Computed values

1. tin scandium selenide (Sn2Sc2Se5) in P-3m1, #164: r2SCAN+rVV10 (remark: without LO-TO splitting) ω_max(Γ) 268 cm⁻¹
2. InSbGeTe4 in R3m, #160, (0001)-plane biaxial strain: +1%: r2SCAN+rVV10 (remark: without LO-TO splitting) ω_max(Γ) 169 cm⁻¹
3. cesium rubidium scandium oxide (CsRbSc2O4) in P-6m2, #187: DFT-PBEsol (remark: without LO-TO splitting) ω_max(Γ) 569 cm⁻¹
4. Mg2Cd2HgTe5 in Imm2, +0.8% biaxial strain in the (100) plane: DFT-r2SCAN (remark: without LO-TO splitting) ω_max(Γ) 248 cm⁻¹
5. potassium copper oxide (KCuO) in I4/mmm, #139, (001)-plane biaxial strain: -3%: DFT-PBEsol (remark: without LO-TO splitting) ω_max(Γ) 634 cm⁻¹
6. NiAs-type aluminum phosphide in P6_3/mmc, #194: DFT (LDA) (remark: without LO-TO splitting) ω_max(Γ) 433 cm⁻¹
7. Y2Sc2Se3S in Pm, #6: DFT-PBEsol (remark: without LO-TO splitting) ω_max(Γ) 335 cm⁻¹
8. barium copper oxide (BaCu2O2) in I4_1/amd, #141, at 6 GPa: DFT-r2SCAN (remark: without LO-TO splitting) ω_max(Γ) 630 cm⁻¹
9. Pb5Se4Te in C2/m: SevenNet-0 (machine-learned potential) (remark: without LO-TO splitting) ω_max(Γ) 124 cm⁻¹
10. tin nitride (Sn4N) in Cmmm, #65: DFT-r2SCAN (remark: without LO-TO splitting) ω_max(Γ) 188 cm⁻¹
11. Mg2SeTe in P3m1, #156, at 1.5 GPa: DFT-PBEsol (remark: without LO-TO splitting) ω_max(Γ) 305 cm⁻¹
12. Cs2SeI4 in I4/mmm, #139, (001)-plane biaxial strain: -3%: DFT-r2SCAN (remark: without LO-TO splitting) ω_max(Γ) 142 cm⁻¹
13. rubidium gold hafnium sulfide (Rb2Au2HfS4) in C222, #21, at the lattice parameters of Rb2Ag2HfS4: DFT-HSE06 (remark: without LO-TO splitting) ω_max(Γ) 364 cm⁻¹
14. indium cobalt bismuth antimonide (In4Co4BiSb3) in P-43m, #215, uniaxial [110] strain of +2%, laterally clamped: DFT-r2SCAN (remark: without LO-TO splitting) ω_max(Γ) 188 cm⁻¹
15. cubic perovskite barium metasilicate in Pm-3m, #221: optPBE-vdW (remark: without LO-TO splitting) ω_max(Γ) 494 cm⁻¹
16. tungsten aluminum oxide (WAlO4) in C2/m, #12: DFT-PBEsol (remark: without LO-TO splitting) ω_max(Γ) 876 cm⁻¹
17. barium strontium fluoride (Ba2SrF6) in Immm, #71: DFT-r2SCAN (remark: without LO-TO splitting) ω_max(Γ) 316 cm⁻¹
18. BaSn2O3 in Imma: SevenNet-l3i5 (machine-learned potential) (remark: doubtful: it relaxed to a cell whose proportions differ from the given one's by over 8%; without LO-TO splitting) ω_max(Γ) 444 cm⁻¹
19. W-Pd compound WPd2 in Immm, #71, (001)-plane biaxial strain: +3%: DFT-PBEsol (remark: without LO-TO splitting) ω_max(Γ) 230 cm⁻¹
20. Ni-Ag-Au compound Ni8AgAu in P2/m, #10: SevenNet-l3i5 (machine-learned potential) (remark: without LO-TO splitting) ω_max(Γ) 295 cm⁻¹
21. CuAl3As2Te2 in P-4m2, #115: BEEF-vdW (remark: without LO-TO splitting) ω_max(Γ) 363 cm⁻¹
22. Ta-Fe compound Ta5Fe in P4/mmm, #123, (100)-plane biaxial strain: +2.4%: EAM (force field) (remark: without LO-TO splitting) ω_max(Γ) 201 cm⁻¹
23. Ta-Nb-Co-Al compound TaNbCo6Al4 in I4/mmm, #139: DFT-HSE06 (remark: without LO-TO splitting) ω_max(Γ) 417 cm⁻¹
24. La2FeAlO6 in I4/m, +3% biaxial strain in the (001) plane, other dimensions held: DFT-HSE06 (remark: not the ground state; without LO-TO splitting) ω_max(Γ) 700 cm⁻¹
25. Si2SnGe in Cc, #9, under uniaxial strain of -1% in the [001] direction: GFN1-xTB (tight binding) (remark: without LO-TO splitting) ω_max(Γ) 482 cm⁻¹
26. C4O6 in P2_1/c, #14, at 8 GPa: r2SCAN+D3(BJ) (remark: without LO-TO splitting) ω_max(Γ) 1928 cm⁻¹
27. cesium strontium fluoride (Cs2SrF4) in I4/mmm, #139, (001)-plane biaxial strain: -1%: DFT-r2SCAN (remark: without LO-TO splitting) ω_max(Γ) 396 cm⁻¹
28. copper cadmium gallium telluride (CuCd2GaTe4) in I-42m, #121: DFT-r2SCAN (remark: without LO-TO splitting) ω_max(Γ) 190 cm⁻¹
29. yttrium bismuth oxide (Y2BiO2) in I4/mmm, #139, under uniaxial strain of +1.5% in the [100] direction: HISS (remark: without LO-TO splitting) ω_max(Γ) 551 cm⁻¹
30. ZrNbAs in I4/mmm, +0.8% biaxial strain in the (001) plane: PET-OMAD-S (machine-learned potential) (remark: without LO-TO splitting) ω_max(Γ) 246 cm⁻¹
31. wurtzite gallium arsenide in P6_3mc, #186, +6.75% [0001]/[11-20] shear strain: bond-order (force field) (remark: without LO-TO splitting) ω_max(Γ) 309 cm⁻¹ [experiment: GaAs (P63mc): highest zone-centre phonon = 267 cm⁻¹ (nanostructure, Raman scattering at room temperature)]
32. titanium digermanide in P6_222, #180: SevenNet-l3i5 (machine-learned potential) (remark: without LO-TO splitting) ω_max(Γ) 279 cm⁻¹